GGA-PBE run on H2CdGeO4 (Pm), -0.5% biaxial strain parallel to (001) finished: calculated lowest direct band-gap energy E_dir = 1.533 eV
HSEsol run on Zr2SnTiO8 (I-42m) finished: calculated lowest direct band-gap energy E_dir = 3.566 eV
DFT-LDA run on ordered W0.25Mo0.75Se2 (Pmm2), -3.6% biaxial strain parallel to (010) finished: calculated lowest direct band-gap energy E_dir = 0.856 eV
r²SCAN run on LiLaV2O7 (I-4m2), constrained to the LiLaNb2O7 lattice finished: calculated lowest direct band-gap energy E_dir = 0.752 eV
GW (G₀W₀@PBE) run on HfSnO4 (P-4m2), constrained to the HfTiO4 lattice finished: calculated lowest direct band-gap energy E_dir = 3.655 eV
PBE+D3(BJ) run on Bi4Se3Te3 (Pm), +0.5% biaxial strain in the (001) plane finished: calculated lowest direct band-gap energy E_dir = 0.682 eV
HSE06@PBE run on MgZn2O3 (Imm2), +3% biaxial strain parallel to (001) finished: calculated lowest direct band-gap energy E_dir = 3.058 eV [measured: MgZn2O3 (alloy, P63mc): band gap 3.99 eV (film, optical transmission)]
AM05 run on BaSr2Ti3O9 (P4/mmm), +3% uniaxial strain along [110] finished: calculated lowest direct band-gap energy E_dir = 1.930 eV
PBE+D3(BJ) run on SiAsCl (Ima2), pressure: 0.5 GPa finished: calculated lowest direct band-gap energy E_dir = 1.058 eV
RPBE run on KGaSe2 (I-42d), +1.6% biaxial strain parallel to (001) finished: calculated lowest direct band-gap energy E_dir = 1.614 eV
WC run on Cd2SeTe (R3m) (remark: doubtful: the gap is so narrow that the bands may be crossed or inverted) finished: calculated lowest direct band-gap energy E_dir = 0.086 eV
PBE+D3(BJ) run on InGaAl8P10 (Cm), on the lattice of InGaAl8As10 finished: calculated lowest direct band-gap energy E_dir = 1.515 eV
HSE06+D3(BJ) run on chalcostibite-type CuSbSe2, -2% biaxial strain parallel to (010) finished: calculated lowest direct band-gap energy E_dir = 1.247 eV
PBE0 run on In3Al3Sb3PAs2 (Cm), pressure: 0.5 GPa finished: calculated lowest direct band-gap energy E_dir = 1.399 eV
rev-vdW-DF2 run on SnSi7 (P-43m) finished: calculated lowest direct band-gap energy E_dir = 0.222 eV
GW (G₀W₀@PBE) run on LiF (Fm-3m), pressure: 5 GPa finished: calculated lowest direct band-gap energy E_dir = 14.46 eV [measured: LiF (Fm-3m) at ambient pressure: band gap 13.6 eV (direct, at zone centre)]
HSE06@PBE run on BaAl2SnO6 (R32) finished: calculated lowest direct band-gap energy E_dir = 1.727 eV
GGA-PBE run on Cu2InAlO4 (P-3m1), -0.8% biaxial strain in the (0001) plane finished: calculated lowest direct band-gap energy E_dir = 1.366 eV
PBE0@PBE run on 2H-AlP, constrained to the GaP lattice finished: calculated lowest direct band-gap energy E_dir = 3.846 eV [measured: unstrained AlP (zincblende, F-43m): smallest direct gap 3.62 eV (298 K)]
HSE06@PBE run on defect chalcopyrite ZnIn2Te4, -0.5% biaxial strain parallel to (001) finished: calculated lowest direct band-gap energy E_dir = 1.650 eV [measured: unstrained ZnIn2Te4 (I-4): smallest direct gap 1.87 eV (reflectivity)]
revPBE+D3 run on SnSiC2 (P63mc) finished: calculated lowest direct band-gap energy E_dir = 2.266 eV
GW (G₀W₀@PBE) run on Li3N (P6/mmm), +1.5% biaxial strain parallel to (10-10) finished: calculated lowest direct band-gap energy E_dir = 1.899 eV
HSE06@PBE run on NaSbTe2 (P3m1) finished: calculated lowest direct band-gap energy E_dir = 0.682 eV [measured: NaSbTe2 (alloy, Fm-3m): band gap 0.47 eV]
PW91 run on wurtzite ZnO, -3% biaxial strain parallel to (0001) finished: calculated lowest direct band-gap energy E_dir = 0.788 eV [measured: unstrained ZnO (wurtzite, P63mc): band gap 3.37 eV]